DFT results

Calculations on a neutral He interstitial in Hf4GePN2 [P-6m2] (32-atom cell) with PBEsol yield a DOS within ~0.4 eV of E$_{F}$ of 0.312 states/eV per atom.
With r²SCAN, we obtain for a neutral Sn interstitial in BaVSnF6 [P1] (27-atom cell) a net spin magnetisation per cell of 9.001 μ_B and a largest local magnetic moment (spin contribution) of 2.522 μ_B.
Calculations on the (100) surface of CaPd4Bi2 [P42/mnm] (8.0 Å film) with WC (remark: doubtful: it includes the strain energy of another functional's geometry) yield a surface energy per unit area of 0.89 J m⁻².
Calculations on the (110) face of Rb2NaRhF6 (rubidium sodium rhodium fluoride) [Fm-3m, cubic] (d_slab = 6.0 Å) with HISS yield an E$_{vac}$ − E$_{VBM}$ of 7.44 eV.
In the lab, K6MnTe4 (P63mc) shows a = 10.911, c = 8.387 Å (diffraction). With r²SCAN, we obtain for the potassium manganese telluride K$_{6}$MnTe$_{4}$ [P6$_{3}$mc] an a of 10.97 angstrom and a length of lattice vector c of 8.407 angstrom.
Calculations on the scandium niobium oxide ScNbO$_{4}$ [I4$_{1}$/a] with r²SCAN yield a crystal density of 5.091 g/cm³, a mean distance to the closest neighbouring atom of 1.932 angstrom, an a of 5.006 angstrom, a length of lattice vector c of 10.51 angstrom and an average distance from Sc to its 8 nearest neighbors of 2.231 angstrom.
Calculations on intermetallic CaTaIr(1 0 1) [P4/nmm] (film thickness 15.0 Å) with vdW-DF-C09 yield a vacuum work function of 3.30 eV.
With Stillinger-Weber (force field), we obtain for Cd2Zn2S3Se [Cm] an atomic volume of 23.0 A^3/atom.
Calculations on the (0 0 1) surface plane of chromium rhodium telluride CrRh$_{2}$Te$_{4}$ [C2/m] (film thickness 5.9 Å) with r²SCAN yield a vacuum work function of 4.88 eV.
Calculations on intermetallic Pt$_{2}$Sn$_{3}$ [P6$_{3}$/mmc] with HSE12s yield a DOS within ~0.4 eV of E$_{F}$ of 0.261 states/eV per atom.
With r²SCAN, we obtain for C$_{3}$NNb$_{2}$Ti$_{2}$(11-20) [R-3m] (film thickness 6.2 Å) a mean distance to the closest neighbouring atom of 2.056 angstrom, a slab thickness between the outermost nuclei of 4.758 angstrom and a minimum distance between any two atoms of 1.978 angstrom.
Calculations on CrMnCoSi [F-43m] with PBEsol (remark: doubtful) yield a DOS within ~0.2 eV of E$_{F}$ of 0.303 states/eV per atom, an average v$_{F}$ of 1.420 10⁵ m/s, a near-E$_{F}$ spin polarization of 66.92 %, a Hill-averaged shear modulus G$_{H}$ of 104.8 GPa, a polycrystalline Young's modulus (Hill) of 271.5 GPa and a C11 of 306.8 GPa.